Simulation summary

bronze-phase TiO₂, (001) face, 12.5 Å thick / DFT-r2SCAN / calculated E_g^dir: 3.255 eV; vs experiment: bulk TiO2 (anatase, I41/amd): smallest direct gap = 3.5 eV
PdCd3, (111) film, about 7 Å thick, with Ag for the outermost Cd / WC (remark: doubtful) / DOS within ~0.2 eV of E_F: 0.534 states/eV per atom
MgSn2O5 (Cmcm) / PBE+D3(BJ) (remark: doubtful: it includes the strain energy of another functional's geometry) / ΔE_f: -1.86 eV per atom
zinc-blende ZnS (F-43m), (110) surface, 11.6 Å film / DFT-r2SCAN / E_vac − E_VBM: 6.32 eV; vs experiment: ionisation energy = 7.5 eV ((110) face, photoemission)
InGaNAs (P3m1), (112̄0) face, 5.6 Å thick / DFT-PBEsol / electron affinity (EA): 4.68 eV
NaCl-type SnSe / DFT-PBEsol / ΔE_f: -0.45 eV per atom; vs experiment: SnSe (Pnma): formation enthalpy = -21.7 kcal/mol (298 K, hot-zone calorimetry)
Al3PAs2 (I-4m2), (100) surface, 7.9 Å film / DFT-r2SCAN / electron affinity (EA): 4.25 eV
TiHfCN (P4/mmm), neutral nitrogen-on-carbon antisite defect, biaxial ε_∥ = -1%, (001) plane in the ordered lattice's basis, cell size 32 atoms, μ_i at pure-element values / PET-OMAD-S (machine-learned potential) / formation enthalpy: -1.88 eV
Mg₂CdZnO₄ (Amm2) / DFT-PBE / atomic volume: 13.9 Å^3/atom
CdI2-type FeBr₂ (P3̄m1), sheet, 3L / rev-vdW-DF2 / E_vac − E_F: 5.42 eV
ordered AlP₀.₇₅As₀.₂₅ (P4̄m2), neutral arsenic vacancy defect, in-plane strain: +1.5% biaxial, plane: (001), cell size: 32 atoms, μ_i = μ_i(pure element) / DFT-PBE (remark: doubtful) / formation enthalpy: 4.06 eV
Cs₂AuCuO₂ (C2/m), (010) face, 5.8 Å thick / PBEsol+U / E_vac − E_VBM: 2.05 eV
Pb₄SnSe₄Te (R3m), (112̄0) face, 6.5 Å thick / PW91 (remark: doubtful: it includes the strain energy of another functional's geometry) / surface energy: 0.41 J/m²
ZrSnSe₄ (P3̄m1) / HSE06@PBE / calculated largest gap near E_F: 0.942 eV / calculated energy gap between occupied and unoccupied states: 0.942 eV
ordered Ge₁.₅Si₁.₅N₄ (C2), aluminum substituting for silicon (site 1 of 2), sublattice concentration 1/6 / DFT-PBEsol / substitutional energy: 0.95 eV
WMoS4, sheet / PBE0 / calculated largest gap near E_F: 2.950 eV / calculated energy gap between occupied and unoccupied states: 2.950 eV
Sr4In2PN (Amm2) / PET-OMat-S (machine-learned potential) / incompressibility: 29 GPa
Ga2NP (P3m1), (11-20) surface, 5.3 Å film / DFT-PBE / ⟨d_NN⟩: 2.024 Å / slab thickness between the outermost nuclei: 4.360 Å / shortest interatomic contact: 1.873 Å
InGa₃AlBP₆ (P1) / HSE06@PBE / calculated VBM–CBM gap: 1.92 eV
HfZrSe4, neutral Zr vacancy in a sheet, 24-atom cell / HSE03 / calculated largest gap near E_F: 0.873 eV / largest on-site spin moment: 0.310 μB
Ga₂Al₂SbAs₃ (R3m) / DFT-PBE / ρ_calc: 4.436 g/cm^3 / ⟨d_NN⟩: 2.507 Å / lattice parameter a: 4.162 Å / unit-cell parameter c: 40.43 Å / Sb–neighbour distance averaged over the 4 closest atoms: 2.629 Å / As–neighbour distance averaged over the 4 closest atoms: 2.514 Å
SnSi₂N₄ (P2₁/m) / DFT-PBEsol / atomic volume: 12.3 Å^3/atom
Cd₅Zn₃S₄Se₄ (Cm) / DFT-r2SCAN / lattice parameter a: 27.18 Å / unit-cell edge length b: 4.104 Å / unit-cell parameter c: 7.136 Å / β (conventional cell): 95.12 °
SnSe₂ (I4̄2d) / HSE06@PBE / calculated E_g^dir: 2.078 eV; vs experiment: SnSe2 (phase not stated): smallest direct gap = 1.97 eV (single crystal, 77 K, allowed direct transitions, n-type, optical absorption)